MgMnCl4 (P21212) by r2SCAN+U → largest atomic moment 4.49 μB, magnetisation 0.00 T, lead of parallel spins over the best other order -15 meV per magnetic atom
CsMgFeSeS2 (Cmcm) by r2SCAN+rVV10 → formation energy -1.16 eV/atom
Ti2SnN (P63/mmc) by r2SCAN → volume 14.5 Å³/atom
Ca2Rh2Sb (C2/c) by r2SCAN → formation energy -0.77 eV/atom
chalcopyrite beryllium silicon nitride (I-42d) by r2SCAN → bulk modulus 238 GPa
La4O4Se3 (P-1) by a Pourbaix diagram (r2SCAN+rVV10, with tabulated energies of ions and oxides) → largest share of its atoms other than O and H that dissolve or leave as gas at pH 7 from −0.7 to 0.7 V 100 %, volume of the solids with oxygen that it turns into where it is least stable at pH 7 from −0.7 to 0.7 V, over its own 0.0, largest driving force to decompose in water at pH 7 from −0.7 to 0.7 V 0.54 eV per atom
Sr2CuFeN2 (P42/mnm) by r2SCAN → magnetic moment 0.00 μB/atom
K5CuO2Te (P4/mmm) by HSE06 → theoretical band gap 2.56 eV